Simulation summary

When Ti3AlC (Pm-3m) is calculated with PBEsol, the volume is 14.2 Å³/atom.

We ran PET-OMat-S (machine-learned potential) on MnGa2Se4 (#121) and found that its volume is 25.5 Å³/atom. Measurements on MnGa2Se4 (I-4) find a volume of 24.76 Å³/atom (diffraction).

We ran HISS+SOC on AuInPd2 (#99) and found that its volume is 16.9 Å³/atom.

We ran r2SCAN on LuHf3Pd4 (Cm) and found that its volume is 19.0 Å³/atom.

We ran PBEsol on V6InSb (#200) and found that its volume is 14.6 Å³/atom.

When Bi2O2Se (#139) is calculated with TM, the volume is 18.4 Å³/atom. In experiments on it, the volume is 18.49 Å³/atom (diffraction).

When La2Sb (#129) is calculated with optB88-vdW, the volume is 33.1 Å³/atom. When La2Sb (I4/mmm) is measured, the volume is 32.32 Å³/atom (diffraction).

When chalcopyrite CuGaSe2 (#122) (biaxially strained by -0.5% in the (100) plane) is calculated with PBEsol, the volume is 21.4 Å³/atom. In experiments on unstrained CuGaSe2 (I-42d), the volume is 21.76 Å³/atom (293 K, diffraction).

When Bi2Se2IBr (#6) (+1.6% strain applied along the [001] axis) is calculated with HSE06+D3, the volume is 34.8 Å³/atom.

We ran r²SCAN+D3(BJ) on VOCl (#59) and found that its volume is 16.3 Å³/atom. Experiment gives it a volume of 16.44 Å³/atom (diffraction).

We ran r2SCAN on Cd2Pb3S2Te3 (R3m) and found that its volume is 36.7 Å³/atom.

When Ti6Sn2O (#225) is calculated with PBEsol+U, the volume is 16.7 Å³/atom.

We ran r2SCAN on SiO2 (#62) and found that its volume is 8.4 Å³/atom. In the lab, SiO2 (P3221) shows a volume of 12.56 Å³/atom (298 K, diffraction).

When Sb2O3 (P21/c) is calculated with rVV10, the volume is 16.8 Å³/atom. Experiment gives Sb2O3 (Fd-3m) a volume of 17.17 Å³/atom (diffraction).

When HfTiNi2Si8 (#10) is calculated with HSE06, the volume is 14.9 Å³/atom.

We ran r2SCAN on ScTlGeBr6 (P312) and found that its volume is 34.6 Å³/atom.